Simulation summary

## CsRbBr2I4 (No. 166)
HSE06 results
computed minimum vertical band gap: 2.712 eV
arithmetic mean of the Voigt and Reuss shear moduli: 2.34 GPa
aggregate Young's modulus Y (VRH): 6.28 GPa
elastic stiffness c11: 10.40 GPa
elastic stiffness c12: 6.48 GPa
elastic stiffness c13: 0.88 GPa

## ZrAuCuIn (No. 216)
HSE06 results
computed bandgap: 0.00 eV

## C14H24N2NiO15P4 (C2/c)
r2SCAN+rVV10 results
lowest zone-center optical phonon frequency (negative if imaginary): 46.98 1/cm

## La2FeCoO6 (R-3), -2.25% uniaxial strain along [0001]
r²SCAN results
V/N: 11.4 A^3/atom

## NbMo3CN3 (No. 156), (0001) in-plane biaxial strain of +0.8%
GGA-PBEsol results
electronic DOS in a window of about ±0.2 eV centered on the Fermi energy: 0.339 states/eV per atom
strain energy: 2.515 meV/atom
average of the two in-plane principal stresses (tension taken as positive): 5.381 GPa

## Cs3RbOI2 (Immm), +2% biaxial strain in the (001) plane
PBE0 results
computed minimum vertical band gap: 2.738 eV

## rhombohedral yttrium oxychloride
r2SCAN+D3(BJ) results
V/N: 19.2 A^3/atom
measured: YOCl (P4/nmm): volume 16.75 Å³/atom (diffraction)

## MgGaAlS3Se (No. 8)
r²SCAN results
electron effective mass: 0.33 m_e

## CaBi2TiO6 (R3), at 4 GPa
AM05 results
electron effective mass: 1.35 m_e

## Rh (R-3m), at 1.5 GPa
GGA-PBEsol results
V/N: 13.5 A^3/atom
measured: Rh (Fm-3m) at ambient pressure: volume 13.75 Å³/atom (diffraction)

## C4OS5 (Pc), at 8 GPa
r2SCAN+D4 results
reciprocal of the direction-averaged inverse hole effective mass: 1.236 m_e

## Ti2Se3 (No. 166)
PBEsol+DMFT results
largest screened d-shell local moment in the paramagnetic phase: 0.268 μB
highest instantaneous on-site magnetic moment of the d electrons: 1.584 μB
quasiparticle mass renormalization: 1.308

## LuGa3 (No. 221)
r²SCAN results
V/N: 18.0 A^3/atom
measured: volume 18.11 Å³/atom (diffraction)

## Si2C3 (No. 12)
r²SCAN results
computed minimum vertical band gap: 1.804 eV

## WPt5 (No. 123)
PET-OMat-S (machine-learned potential) results
remark: without LO-TO splitting
maximum zone-center phonon frequency (no LO-TO splitting): 180 1/cm

## VFe8 (I4/mmm), +0.75% biaxial strain in the (001) plane
MACE-MPA-0 (machine-learned potential) results
strain energy: 1.103 meV/atom
average of the two in-plane principal stresses (tension taken as positive): 1.966 GPa

## Ni2Cu7 (No. 71)
MACE-MPA-0 (machine-learned potential) results
lowest zone-center optical phonon frequency (negative if imaginary): 53.60 1/cm

## CsLuCdSe3 (No. 63), in the CsLuCdTe3 lattice
optB88-vdW results
electron effective mass: 0.21 m_e

## ZrTiAs2Se2 (No. 12)
LDA results
remark: doubtful: it includes the strain energy of another functional's geometry
formation energy per atom: -1.05 eV per atom

## Rh8Fe (No. 139), at p = 4 GPa
PBEsol+DMFT results
largest screened d-shell local moment in the paramagnetic phase: 2.060 μB
highest instantaneous on-site magnetic moment of the d electrons: 2.600 μB
quasiparticle mass renormalization: 2.085

## K2CdTiO4 (I-4)
AM05 results
V/N: 17.7 A^3/atom

## KAgHgS2 (No. 12)
HSE06 results
computed bandgap: 1.21 eV

## CoPd7 (No. 225)
HSE12 results
electronic DOS in a window of about ±0.2 eV centered on the Fermi energy: 0.382 states/eV per atom
spin polarization P close to the Fermi level: -63.10 %
arithmetic mean of the Voigt and Reuss shear moduli: 60.39 GPa
aggregate Young's modulus Y (VRH): 161.8 GPa
elastic stiffness c11: 219.3 GPa
elastic stiffness c12: 142.3 GPa

## Ru2RhNi2Ga5 (No. 166), uniaxial strain ε = -0.5% along [0001]
r²SCAN results
computed bandgap: 0.00 eV